## CdCl2, sheet
HSE06@PBE results
calculated band gap: 5.18 eV

## Al2GaInP4 (R3m), -3% biaxial strain parallel to (0001)
HSE06 results
calculated band gap: 1.48 eV

## Cu4PtCo (R-3m)
MACE-MPA-0 (machine-learned potential) results
heat of formation: 0.48 eV/atom

## ordered PdSe0.5S1.5 (Pc), +0.8% biaxial strain parallel to (001)
rev-vdW-DF2 results
density of states N(E) averaged over approximately EF ± 0.4 eV: 0.177 states/eV per atom
elastic strain energy: 0.835 meV atom⁻¹
average of the two in-plane principal stresses (tension taken as positive): 0.973 GPa

## AlGa2N3 (Cm)
PBEsol results
heat of formation: -0.91 eV/atom

## TiZrSn2O4S2 (I4mm)
LDA results
direction-averaged hole mass mh (harmonic mean): 0.343 mₑ
shear modulus (VRH average): 35.19 GPa
E_VRH: 94.19 GPa
c11: 213.5 GPa
c12: 52.77 GPa

## BiNbLi2O6 (R-3), +2.4% biaxial strain parallel to (0001), zero out-of-plane strain
PBEsol results
elastic strain energy: 9.953 meV atom⁻¹
average of the two in-plane principal stresses (tension taken as positive): 6.144 GPa

## CuGaSiO4 (Cc), +1% biaxial strain in the (001) plane
r2SCAN results
a-axis lattice constant: 6.080 Å
b-axis length: 10.50 Å
c-axis length: 5.660 Å
theoretical density: 4.685 g/cm^3
mean distance to the closest neighbouring atom: 1.693 Å
smallest first-neighbour distance of silicon: 1.596 Å

## ordered Hf0.5Zr0.5N (P4/mmm), -0.8% biaxial strain parallel to (001)
PBEsol results
remark: without LO-TO splitting
maximum zone-center phonon frequency (no LO-TO splitting): 541 1/cm

## SnMg2Se3 (Immm)
r2SCAN results
minimum optical phonon frequency ω_min at the Γ point (imaginary modes negative): 63.03 1/cm

## ordered Mg0.5Zn0.5O (P3m1), -2% biaxial strain parallel to (10-10)
PBEsol results
electron effective mass: 0.24 mₑ

## marcasite-type FeSe2 (Pnnm)
PET-MAD-S 1.6 (machine-learned potential) results
volume per atom: 16.5 A^3/atom
experimental value: volume 16.51 Å³/atom (148 K, diffraction)